Calculated properties

[PBEsol] paraelectric LiNbO3 [R-3c], +3% uniaxial strain along [1-100]: lattice parameter a = 5.294 Å, lattice parameter c = 13.52 Å, ρ = 4.572 g cm⁻³, mean nearest-neighbour distance = 1.981 Å, shortest Nb nearest-neighbour distance = 1.972 Å, longest center-to-vertex distance in the Nb coordination polyhedron = 1.992 Å; vs experimental value: unstrained LiNbO3 (R-3c): a = 5.138, c = 13.499 Å (diffraction); unstrained LiNbO3 (trigonal 3m, R3c): density 4.64 g/cm³ (single crystal)
[AM05] alpha-Hg3S2Cl2, at a pressure of 4 GPa: volume per atom = 23.4 Å^3/atom; vs experimental value: Hg3S2Cl2 (I213) at ambient pressure: volume 25.52 Å³/atom (diffraction)
[r2SCAN] GeSb2STe3, sheet, εxx = +1.6%, other strain components zero, x ∥ shortest lattice vector (remark: doubtful): ionization energy = 4.55 eV
[PET-OMat-S (machine-learned potential)] WMoO6 [P4/n, #85], [100] axis strained uniaxially by +1%: energy relative to the unstrained structure = 0.601 meV atom⁻¹, uniaxial stress (tension positive) = 1.450 GPa
[PBE] Hf2ZrSnO8 [Cmmm, #65], at a pressure of 1.5 GPa: lattice parameter a = 6.848 Å, b-axis lattice constant = 6.878 Å, lattice parameter c = 6.470 Å, ρ = 7.574 g cm⁻³, mean nearest-neighbour distance = 2.091 Å, shortest Zr nearest-neighbour distance = 2.105 Å
[LAK] FeCo2Ni [P4/mmm, #123]: computed bandgap = 0.00 eV
[PBE] MgZnSiGeO6 [R3, #146], +1.5% (0001) biaxial strain: volume per atom = 9.9 Å^3/atom
[PBE] Li2GeTeO6 [R3, #146], +2% (0001) biaxial strain: conduction-band effective mass = 0.57 m_e